Simulation summary

B2Ga2N3P [R3m] by r2SCAN+rVV10 → density 4.745 g/cm3, average nearest-neighbor distance 1.738 angstrom, unit-cell parameter a 2.741 angstrom, c-axis lattice parameter 37.78 angstrom, mean radius of the first coordination shell around the gallium site 1.873 angstrom
barium iridium rhodium oxide BaIrRhO6 [P312] by hybrid DFT (HSE06) (remark: doubtful) → calculated energy gap 0.34 eV
N [P21], at 4 GPa by rev-vdW-DF2 → calculated smallest direct gap 6.359 eV [observed: N2 (Pa-3): optical gap = 8.5 eV (film, 6 K, VUV absorption)]
indium vanadate [I41/a], +3% shear strain between [100] and [001] by B1WC → calculated energy gap 3.03 eV
MgNi5Sn intermetallic [P4/mmm], on the lattice of MgPd5Sn by DFT (PBEsol) → compression modulus 38 GPa
rhombohedral aluminum carbide, +1.12% shear strain between [0001] and [11-20] by hybrid DFT (HSE06) (remark: doubtful) → average electron effective mass 0.34 m₀
lithium cerium ruthenium oxide LiCe2RuO6 [C2/m] by DFT (r2SCAN) (remark: doubtful: so small a gap may close between the k-points) → calculated energy gap 0.06 eV
BeTe [F-43m], +4.5% shear strain between [110] and [001] by r2SCANh → calculated smallest direct gap 4.065 eV, total energy per atom referenced to zero strain 7.578 meV per atom, shear stress τ 2.390 GPa [observed: unstrained BeTe (zinc blende, F-43m): smallest direct gap = 4.1 eV (300 K, optical reflection)]
AsBrPo [P3m1] by r2SCAN+rVV10 → formation energy -0.33 eV atom⁻¹
AuCu2Al intermetallic [P21/m] by PET-OMAD-S (machine-learned potential) → Debye temperature from elastic constants 237.4 K
Cu3ZnAl2 intermetallic [Imma], -3.6% biaxial strain in the (001) plane by MACE-MPA-0 (machine-learned potential) → total energy per atom referenced to zero strain 25.97 meV per atom, avg. in-plane stress (+ = tension) -9.541 GPa
platinum tin molybdenum sulfide PtSnMoS6 [P3m1] by MS-PBEl (remark: doubtful: it includes the strain energy of another functional's geometry) → formation energy -0.30 eV atom⁻¹
Al3As2In4P5 [R3m], at 2 GPa by hybrid DFT (HSE06) → calculated energy gap 1.76 eV
mercury sulfide [P3m1] by DFT (r2SCAN) → density 7.414 g/cm3, average nearest-neighbor distance 2.567 angstrom, unit-cell parameter a 4.193 angstrom, c-axis lattice parameter 47.92 angstrom, mean bond length between the Hg site and its 4 nearest neighbours 2.567 angstrom [observed: HgS (cinnabar, P3121): density = 8.18 g/cm³ (typical value for natural mineral)]
Co5SnAs2 [Immm] by DFT (PBEsol) → formation energy -0.15 eV atom⁻¹
gold silver chloride AuAgCl6 [P312], at 0.5 GPa by DFT (r2SCAN) → calculated energy gap 0.20 eV